Q: What does PET-MAD-S 1.6 (machine-learned potential) give for Bi<sub>4</sub>SeTe<sub>5</sub> (No. 6) (remark: doubtful: it includes the strain energy of another functional's geometry)?
A: The energy of formation is -0.28 eV per atom.

Experimentally, AlIr (Pm-3m) has a formation enthalpy of -185.5 kJ/mol (powder, direct synthesis calorimetry).
Q: What does DFT (PBEsol) give for B2 AlIr (No. 221)?
A: The energy of formation is -0.91 eV per atom.